At the GGA-PBE level, alpha-Si3N4 ((0001) in-plane biaxial strain of +1.5%) shows a lattice constant a of 7.926 Å, a lattice constant c of 5.616 Å, a density of 3.049 g/cm³, a mean distance to the nearest neighbour of 1.749 Å, a shortest distance from N to its first shell of neighbours of 1.741 Å and a longest distance from N to its first shell of neighbours of 1.769 Å. When unstrained Si3N4 (α, P31c) is measured, a = 7.758, c = 5.623 Å (single crystal) and the density is 3.18 g/cm³ (ceramic, sintered).
According to GGA-PBEsol, NbMo2Se4 (C2/m) (+2% axial strain in the [001] direction) has a lattice constant a of 13.65 Å, a lattice constant b of 3.235 Å, a lattice constant c of 6.398 Å, a density of 7.748 g/cm³, a mean distance to the nearest neighbour of 2.539 Å and a shortest distance from Se to its first shell of neighbours of 2.491 Å.
According to GGA-PBEsol, NbRuRhCo (Pmmm) ((001) in-plane biaxial strain of +3%) has a lattice constant a of 3.841 Å, a lattice constant b of 3.878 Å, a lattice constant c of 3.706 Å, a density of 10.70 g/cm³, a mean distance to the nearest neighbour of 2.669 Å and a shortest distance from Ru to its first shell of neighbours of 2.669 Å.
According to LDA, PbSnSeTe (P4/mmm) (-1% axial strain in the [110] direction) has a lattice constant a of 4.341 Å, a lattice constant c of 6.141 Å, a density of 7.639 g/cm³, a mean distance to the nearest neighbour of 3.054 Å, a shortest distance from Se to its first shell of neighbours of 3.054 Å and a longest distance from Se to its first shell of neighbours of 3.086 Å.
At the GGA-PBE level, MnOsAl4 (P4/mmm) shows a lattice constant a of 4.332 Å and a lattice constant c of 5.407 Å.
According to GGA-PBEsol, anatase-type ZrO2 (I41/amd) ((001) in-plane biaxial strain of -1.5%) has a lattice constant a of 3.941 Å, a lattice constant c of 10.88 Å, a density of 4.844 g/cm³, a mean distance to the nearest neighbour of 2.048 Å, a shortest distance from O to its first shell of neighbours of 2.048 Å and a longest distance from O to its first shell of neighbours of 2.162 Å. Measurements on unstrained ZrO2 (phase not stated) find a density of 5.68 g/cm³ (powder, 298 K).
At the r²SCAN level, TaNbO5 (Pm) (at 4.5 GPa) shows a lattice constant a of 3.816 Å, a lattice constant b of 3.834 Å, a lattice constant c of 6.751 Å, a density of 6.189 g/cm³, a mean distance to the nearest neighbour of 1.911 Å and a shortest distance from Ta to its first shell of neighbours of 1.918 Å.
According to GGA-PBE, ScBN2 (P3m1) has a lattice constant a of 3.085 Å, a lattice constant c of 4.982 Å, a density of 3.389 g/cm³ and a mean distance to the nearest neighbour of 1.696 Å.
According to PBE+U, Ni2GaO4 (Fd-3m) has a lattice constant a of 8.326 Å.
According to GGA-PBE, Ca2In2O5 (Ima2) has a lattice constant a of 15.23 Å, a lattice constant b of 5.932 Å, a lattice constant c of 5.824 Å, a density of 4.920 g/cm³, a mean distance to the nearest neighbour of 2.145 Å and a shortest distance from In to its first shell of neighbours of 2.053 Å.
At the PBE+D3(BJ) level, ordered InTe0.5Se0.5 (R3m) ((0001) in-plane biaxial strain of -4.5%) shows a lattice constant a of 3.995 Å, a lattice constant c of 26.23 Å, a density of 5.993 g/cm³, a mean distance to the nearest neighbour of 2.721 Å, a shortest distance from Te to its first shell of neighbours of 2.794 Å and a longest distance from Te to its first shell of neighbours of 2.794 Å.
According to rev-vdW-DF2, Pb2Si4C3Ge3 (P3m1) (at 1 GPa) has a lattice constant a of 3.403 Å, a lattice constant c of 21.25 Å, a density of 6.083 g/cm³, a mean distance to the nearest neighbour of 2.147 Å, a shortest distance from Ge to its first shell of neighbours of 2.292 Å and a longest distance from Ge to its first shell of neighbours of 2.788 Å.
According to GGA-PBE, delta2-MoN (+1.2% axial strain in the [0001] direction) has a lattice constant a of 2.847 Å, a lattice constant c of 5.741 Å, a density of 9.058 g/cm³, a mean distance to the nearest neighbour of 2.182 Å, a shortest distance from Mo to its first shell of neighbours of 2.182 Å and a longest distance from Mo to its first shell of neighbours of 2.182 Å. When unstrained MoN (phase not stated) is measured, the density is 9180 kg/m³.
At the GGA-PBEsol level, Hf3NbO8 (Pm-3m) (at 4.5 GPa) shows a lattice constant a of 4.996 Å, a density of 10.07 g/cm³, a mean distance to the nearest neighbour of 2.154 Å, a shortest distance from O to its first shell of neighbours of 2.150 Å, a longest distance from O to its first shell of neighbours of 2.168 Å and a change in volume of -1.574 %.
According to GGA-PBEsol, WO3 (Pm-3m) has a lattice constant a of 3.795 Å, a density of 7.042 g/cm³, a mean distance to the nearest neighbour of 1.898 Å, a shortest distance from O to its first shell of neighbours of 1.898 Å and a longest distance from O to its first shell of neighbours of 1.898 Å. In the lab, WO3 (Pm-3m) shows a = 3.772 Å (powder). In the lab, WO3 (P21/c) shows a density of 7.16 g/cm³ (crystalline, approximate).
At the LDA level, ordered Si0.5Ge0.5 (P3m1) shows a lattice constant a of 3.876 Å, a lattice constant c of 19.21 Å, a density of 4.014 g/cm³, a mean distance to the nearest neighbour of 2.374 Å, a shortest distance from Ge to its first shell of neighbours of 2.376 Å and a longest distance from Ge to its first shell of neighbours of 2.444 Å.
At the GGA-PBE level, ordered HgS0.5Te0.5 (P3m1) (at 1.5 GPa) shows a lattice constant a of 4.417 Å, a lattice constant c of 7.282 Å, a density of 7.570 g/cm³, a mean distance to the nearest neighbour of 2.642 Å and a mean distance from the Hg site to its 4 nearest neighbours of 2.719 Å.
At the GGA-PBE level, matlockite (PbFCl) (P4/nmm) (+3% biaxial strain in the (001) plane) shows a lattice constant a of 4.268 Å, a lattice constant c of 7.077 Å, a density of 6.742 g/cm³, a mean distance to the nearest neighbour of 2.766 Å, a shortest distance from F to its first shell of neighbours of 2.583 Å and a longest distance from F to its first shell of neighbours of 2.583 Å. When unstrained PbFCl (tetragonal, P4/nmm) is measured, the density is 7.05 g/cm³ (298 K). When unstrained PbFCl (matlockite, P4/nmm) is measured, a = 4.1, c = 7.22 Å (single crystal, X-ray rotation and Laue).
At the PBE+D3(BJ) level, VSnS4 (P3m1) (-1% biaxial strain in the (0001) plane) shows a lattice constant a of 3.436 Å, a lattice constant c of 11.49 Å, a density of 4.212 g/cm³, a mean distance to the nearest neighbour of 2.460 Å, a shortest distance from V to its first shell of neighbours of 2.396 Å and a longest distance from V to its first shell of neighbours of 2.402 Å.
According to GGA-PBEsol, GeYSbS4 (I-4m2) (at 3 GPa) has a lattice constant a of 5.352 Å, a lattice constant c of 10.54 Å, a density of 4.526 g/cm³, a mean distance to the nearest neighbour of 2.639 Å, a shortest distance from Ge to its first shell of neighbours of 2.589 Å and a longest distance from Ge to its first shell of neighbours of 2.677 Å.
At the GGA-PBEsol level, SrCaCo2O5 (Pmmm) ((001) in-plane biaxial strain of -1.6%) shows a lattice constant a of 3.525 Å, a lattice constant b of 5.281 Å, a lattice constant c of 5.453 Å, a density of 5.327 g/cm³, a mean distance to the nearest neighbour of 1.969 Å and a shortest distance from O to its first shell of neighbours of 1.762 Å.
At the GGA-PBEsol level, RuO2 (P42/mnm) ((001) in-plane biaxial strain of +2.4%) shows a lattice constant a of 4.576 Å, a lattice constant c of 3.034 Å, a density of 6.956 g/cm³, a mean distance to the nearest neighbour of 1.963 Å, a shortest distance from O to its first shell of neighbours of 1.963 Å and a longest distance from O to its first shell of neighbours of 1.980 Å. Experimentally, unstrained RuO2 (C4 (rutile) type, P42/mnm) has a = 4.52, c = 3.12 Å. Experimentally, unstrained RuO2 (tetragonal, P42/mnm) has a density of 7.05 g/cm³ (298 K).
According to GGA-PBE, face-centered cubic Ru has a lattice constant a of 3.809 Å, a density of 12.14 g/cm³ and a mean distance to the nearest neighbour of 2.694 Å. In the lab, Ru (P63/mmc) shows a density of 12.45 g/cm³ (wrought metal).
At the GGA-PBE level, Pr2Co3Ge5 (Ibam) shows a lattice constant a of 9.839 Å, a lattice constant b of 11.89 Å and a lattice constant c of 5.931 Å. Measurements on it find a = 9.798, b = 11.76, c = 5.951 Å (orthorhombic U2Co3Si5 type, powder X-ray diffraction, on the paper's own axes).
According to GGA-PBEsol, Al4TeSeP2 (Fmm2) (at 3 GPa) has a lattice constant a of 6.157 Å, a lattice constant b of 9.331 Å, a lattice constant c of 10.75 Å, a density of 4.047 g/cm³, a mean distance to the nearest neighbour of 2.456 Å and a shortest distance from Al to its first shell of neighbours of 2.354 Å.
According to PBE+U, BaMn3Cr4O12 (Im-3) has a lattice constant a of 7.552 Å.
At the GGA-PBEsol level, YAlO3 (R32) (-1% axial strain in the [0001] direction) shows a lattice constant a of 5.349 Å, a lattice constant c of 13.63 Å, a density of 4.835 g/cm³, a mean distance to the nearest neighbour of 2.004 Å, a shortest distance from O to its first shell of neighbours of 1.966 Å and a longest distance from O to its first shell of neighbours of 2.132 Å. Experimentally, unstrained YAlO3 (Pnma) has a density of 5.37 g/cm³ (298 K, Ce-activated).
At the GGA-PBEsol level, Fe6CuSn4 (R-3m) (at 5 GPa) shows a lattice constant a of 5.229 Å, a lattice constant c of 20.09 Å, a density of 9.146 g/cm³, a mean distance to the nearest neighbour of 2.490 Å, a shortest distance from Fe to its first shell of neighbours of 2.446 Å and a longest distance from Fe to its first shell of neighbours of 2.783 Å.
According to PBE+D3(BJ), Mo3ReS8 (Imm2) (+0.75% uniaxial strain along [100]) has a lattice constant a of 3.157 Å, a lattice constant b of 24.05 Å, a lattice constant c of 5.444 Å, a density of 5.870 g/cm³, a mean distance to the nearest neighbour of 2.392 Å and a shortest distance from Mo to its first shell of neighbours of 2.398 Å.
At the GGA-PBEsol level, hcp Sc shows a lattice constant a of 3.277 Å, a lattice constant c of 5.082 Å, a density of 3.159 g/cm³, a mean distance to the nearest neighbour of 3.168 Å and a shortest distance from Sc to another atom of 3.168 Å. Experimentally, it has a = 3.31, c = 5.28 Å (hexagonal) and a density of 2.985 g/cm³ (hcp).
According to LDA, SnSi2O6 (C222) has a lattice constant a of 5.172 Å, a lattice constant b of 9.440 Å, a lattice constant c of 5.832 Å, a density of 3.159 g/cm³ and a mean distance to the nearest neighbour of 1.641 Å.
According to GGA-PBE, Tb3Mn8Sn4 (P63mc) has a lattice constant a of 9.092 Å and a lattice constant c of 7.728 Å.